Within PBE, a neutral Se vacancy in PbSnSe2 in R-3m (28-atom cell, from the pure elements) (remark: doubtful: it includes the strain energy of another functional's geometry) is found to have a defect formation energy of 1.87 eV. Within PBEsol, v_{Ga}[0] in GaInPSb in R3m, No. 160 (biaxial ε_∥ = -0.75%, (0001) plane in the ordered lattice's basis, cell size 28 atoms, μ_i at pure-element values) is found to have a defect formation energy of 2.10 eV. Within HSE06@PBE, orthorhombic SnSe in Pnma, No. 62 is found to have a calculated smallest direct gap of 1.117 eV. As measured, it has a smallest direct gap of 1.07 eV (orthorhombic (GeS-type, Pnma), single crystal, 20 K, photoreflectance). Within PBE, alpha-Pt2Si (100) (5.9 Å thin film) is found to have a work function of 5.11 eV. In experiments on Pt2Si (I4/mmm), the work function is 5.6 eV (approximate mid-value of reported values). alpha-KHF2 in I4/mcm was studied in r2SCAN, where its lattice constant a equals 5.607 Å and its lattice constant c equals 6.705 Å. In the lab, it shows a = 5.681, c = 6.824 Å (tetragonal). PbNa2O2 (010) in P212121, No. 19 (13.5 Å thin film) was studied in MACE-MPA-0+D3(BJ) (machine-learned potential), where its surface energy equals 0.85 J/m². Within HSE06@PBE, a 2D sheet of alpha-GeSe in Pnma, No. 62 (thickness of 4 layers) is found to have a calculated smallest direct gap of 1.409 eV. Measurements on GeSe (Pnma) find a smallest direct gap of 1.52 eV (nanostructure, 4 layers, diffuse reflectance). Within PBE0@PBE, a 2D sheet of PtHfS4 in P2/m, No. 10 (1-layer slab) is found to have a calculated smallest direct gap of 2.693 eV.